How well do first-principles methods describe NiAs-type CoSe (P63/mmc)?

### Cohesive energy
| source | value | notes |
|---|---|---|
| measured | 721 kJ/mol, or 3.74 eV per atom | heats of formation |
| r2SCAN | 3.85 eV/atom | calculated |
| r2SCAN+rVV10 | 4.08 eV/atom | calculated |

### Formation energy
| source | value | notes |
|---|---|---|
| measured | -14.6 kcal/mol, or -0.317 eV/atom | formation enthalpy, 298 K |
| r2SCAN | -0.219 eV/atom | calculated |
| r2SCAN+rVV10 | -0.236 eV/atom | calculated |

### Density
| source | value | notes |
|---|---|---|
| measured | 7.65 g/cm³ | hexagonal, 298 K |
| measured | 7.647 g/cm³ | B8 |
| measured | 7.56 g/cm³ | freboldite, X-ray density |
| r2SCAN+rVV10 | 7.42 g/cm³ | calculated |
| r2SCAN | 7.32 g/cm³ | calculated |

### Volume
| source | value | notes |
|---|---|---|
| measured | 15.12 Å³/atom | diffraction |
| r2SCAN | 15.65 Å³/atom | calculated |
| r2SCAN+rVV10 | 15.42 Å³/atom | calculated |